Sn2TiO4 (space group P42/mbc) was studied in B3LYP, where its theoretical E_gap equals 2.6 eV. In the lab, Sn2TiO4 (P42/mbc) shows a band gap of 1.5 eV (powder, surface photovoltage spectroscopy).
Heusler MnCo2Sb (space group Fm-3m) was studied in r2SCAN, where its theoretical E_gap equals 0.0 eV.
Pt3TeS3Se2 (space group P3m1) (-3% biaxial strain parallel to (0001), zero out-of-plane strain) was studied in OFR2, where its theoretical E_gap equals 0.0 eV.
AgNCO (space group Pm) was studied in rev-vdW-DF2, where its theoretical E_gap equals 1.7 eV.